Calculated properties

| Crystal | Symmetry | Method | Remark | Maximum zone-center phonon frequency (no LO-TO splitting) [cm^-1] | experiment |
|---|---|---|---|---|---|
| InZnPSe | R3m | DFT (r2SCAN) | without LO-TO splitting | 332 | - |
| CBrN | Imm2 | PET-MAD-S 1.6+D3(BJ) (machine-learned potential) | without LO-TO splitting | 2179 | CBrN (Pmmn): highest zone-centre phonon = 2190 cm⁻¹ (polycrystal, 78 K, Raman) |